Computed values

According to optB86b-vdW, orthorhombic EuF3 has a lattice parameter along the a axis of 6.651 Å, a unit-cell parameter b of 7.041 Å and a c of 4.379 Å. Experimentally, EuF3 (Pnma) has a = 6.623, b = 7.018, c = 4.396 Å (293 K, X-ray diffraction, on the paper's own axes).